DFT results

PBEsol on HSE06 bands+SOC gives AlB3N4 in Cm (uniaxial strain ε = +0.8% along [100]) (remark: doubtful) an electron mobility at 300 K (mean over directions) of 54.76 cm²/(V s) and an electron mobility at 300 K (across the stress, on average) of 50.40 cm²/(V s). PBEsol predicts that lithium vanadium telluride (LiVTe2) in P63/mmc (under biaxial strain of +2% in the (0001) plane) has a lowest optical phonon at the zone centre (negative if imaginary) of 37.17 cm⁻¹. PET-OMat-S (machine-learned potential) gives manganese nitride (Mn3N) in P-6m2 a lowest optical phonon at the zone centre (negative if imaginary) of 199.3 cm⁻¹. r²SCAN gives K2TiNbO6 in Fm-3m a volume of 12 Å³/atom. rVV10 gives iron sulfide (FeS) in P4/nmm (uniaxial strain ε = -1% along [100]) a density of states within about 0.2 eV of the Fermi level of 0.554 states/eV per atom, a mean Fermi velocity of 2.977 10⁵ m/s, an energy relative to the unstrained cell of 0.468 meV/atom and a uniaxial stress, positive in tension of -0.880 GPa. GW (G0W0@r2SCAN) gives ordered In0.5Al0.5P in P3m1 (uniaxial strain ε = -0.75% along [0001]) a calculated smallest direct gap of 2.574 eV. When In0.5Al0.5P (alloy, F-43m) is measured, the smallest direct gap is 2.69 eV (film, 5 K). HSE06 predicts that Ca6S5Se in C2/m has a calculated band gap of 3.3 eV. SevenNet-0 (machine-learned potential) predicts that hexagonal perovskite BaNiO3 (-3% strain along [0001], no Poisson relaxation) has an energy relative to the unstrained cell of 7.663 meV/atom and a uniaxial stress, positive in tension of -6.185 GPa. HISS predicts that Pd2InAl in P4/mmm has an elastic Debye temperature of 316.4 K. Stillinger-Weber (force field) predicts that Hg2Zn3Se2Te3 in R3m has a volume of 28 Å³/atom. RPA@r2SCAN predicts that intermetallic ScNbV4 in F-43m has a formation energy of 0.1 eV/atom. rSCAN predicts that MoRu3Al2 in P4/mmm has a formation energy of -0.5 eV/atom. PET-OMat-S (machine-learned potential) predicts that intermetallic NbMo6 in R-3m has an elastic constant C44 of 118.2 GPa, a Poisson's ratio (Hill average) of 0.313, a longitudinal speed of sound in a polycrystal of 6.155 km/s, a transverse speed of sound in a polycrystal of 3.212 km/s and an elastic Debye temperature of 423.6 K. LDA gives KCl2F in P4/mmm a hole mass (harmonic mean over directions) of 1.786 m_e, an elastic constant C11 of 46.03 GPa, an elastic constant C12 of 18.84 GPa, an elastic constant C13 of 7.83 GPa and an elastic constant C33 of 127.7 GPa. PBEsol gives anti-ThCr2Si2-type Gd2BiO2 (under biaxial strain of -2% in the (001) plane) a lattice constant a of 3.793 Å, a lattice constant c of 13.68 Å, a density of 9.373 g/cm³, a mean distance to the nearest neighbour of 2.483 Å, a shortest distance from Gd to its first shell of neighbours of 2.228 Å and a longest distance from Gd to its first shell of neighbours of 2.228 Å. Experimentally, unstrained Gd2BiO2 (I4/mmm) has a = 3.918 Å (powder). PBEsol predicts that cesium calcium arsenide (CsCaAs) in P4/nmm has an elastic constant C33 of 34.46 GPa, an elastic constant C44 of 6.83 GPa, a Poisson's ratio (Hill average) of 0.277, a longitudinal speed of sound in a polycrystal of 3.111 km/s, a transverse speed of sound in a polycrystal of 1.727 km/s and an elastic Debye temperature of 174.0 K.